Computed values

Formula, Symmetry, System, measured, Theory, Remark, Result
(210)-oriented FeB-type titanium monosilicide surface, -, -, -, r2SCAN, -, vacuum work function 4.43 eV
GeV2O4, #227, -, -, r2SCAN, -, magnetic moment per atom 0.00 μB/atom
Rh2In3Sb, #119, -, -, r2SCAN, -, compression modulus 102 GPa
SiOS, #5, -, -, HSE06, -, calculated band gap 5.14 eV
Rh3GaSb, #62, -, -, r2SCAN, -, ΔH_f -0.44 eV per atom
ScGeTe3, #162, -, -, r2SCAN, -, calculated band gap 0.71 eV
Ra2HfTiO6, Fm-3m, -, -, r2SCAN, -, magnetic moment per atom 0.00 μB/atom
KNa13Ra7Ba14Hg7As14S14, #143, v_S^{×} center, -, r2SCAN, -, change in net magnetic moment per vacancy 0.00 Bohr magnetons
rhenium triiodide, #12, -, "ReI3 (phase not stated): formation enthalpy -10 kJ/mol (single crystal, 298 K)", r2SCAN+rVV10, -, ΔH_f -0.06 eV per atom
MgAl2TeSeS2, #160, -, -, r2SCAN+rVV10, -, compression modulus 35 GPa
BaLa3Sb3, #161, -, -, r2SCAN, -, V/N 34.7 A^3/atom
KBa2BiI2, #123, -, -, r2SCAN+rVV10, -, calculated density 5.39 g cm⁻³; E_hull (compound itself excluded from the hull) 98 meV per atom; crystal binding energy relative to isolated atoms 3.32 eV per atom
PdPtHg2Bi2, #2, -, -, r2SCAN+rVV10, -, ΔH_f -0.16 eV per atom
CsCdBr3, Pm-3m, -, CsCdBr3 (P63/mmc): optical gap 4.1 eV (experimental value quoted from earlier work), r2SCAN, -, calculated band gap 1.42 eV
La5Al3Ti3O18, #12, "ion: Cu, by: interstitial, directions: 1", -, "HSE06 (on a learned potential's structures, which DFT didn't relax again where its forces were small, with any size correction from that potential's own relaxations, and in HSE06's lattice)", here with no correction for the supercell's size, HSE06 diffusion barrier for interstitial copper along the most favourable path 5.45 eV
Hg4Ti8N7, P-3m1, -, -, r2SCAN, -, magnetic moment per atom 0.00 μB/atom
GdIn7Se20, P1, -, -, r2SCAN+rVV10, -, ΔH_f -0.55 eV per atom
Ga3IO8, Cmmm, -, -, G0W0 from r2SCAN, -, calculated QP gap at the G0W0 level 2.37 eV
KAcS2, #166, carriers: electrons, -, "HSE06 with spin-orbit coupling where it matters, at 300 K", -, electron density-of-states effective mass (HSE06) 1.43 mₑ
La3Co4Si2B2Br, P4/mmm, -, -, r2SCAN, -, V/N 17.5 A^3/atom
HgBeTe2, #33, -, -, r2SCAN+rVV10, -, compression modulus 51 GPa
LiAsTeO6, #149, -, -, r2SCAN, -, calculated smallest direct gap 3.80 eV
(33-1)-oriented Pd5Pb3 surface, #15, -, -, r2SCAN, -, surface energy 0.86 J/m²
Li13Cu4MgAl15Se7S25, #1, -, -, HSE06, -, calculated band gap 4.04 eV
Al8V7O24(PO4), #1, -, -, HSE06, -, ΔH_f -2.77 eV per atom
La2ZrTe4Se, #62, -, -, r2SCAN+rVV10, -, shear modulus μ 33 GPa; elastic modulus (E) 83 GPa
RbTlPdI4, #123, -, -, vdW-DF-cx, -, calculated band gap 0.72 eV
NbMo2Ga2B4, Immm, -, -, r2SCAN, -, shear modulus μ 164 GPa; elastic modulus (E) 403 GPa
Rb3Al2AsSe3, Pnma, -, -, r2SCAN+rVV10, -, compression modulus 22 GPa
Mg2GaPN4, #31, -, -, HSE06, -, ΔH_f -0.87 eV per atom
(110)-oriented IrOsSbTeSeS surface, #29, -, -, r2SCAN+rVV10, -, surface energy 1.53 J/m²
Gd16Si8O37, #1, -, -, HSE06, -, calculated band gap 3.95 eV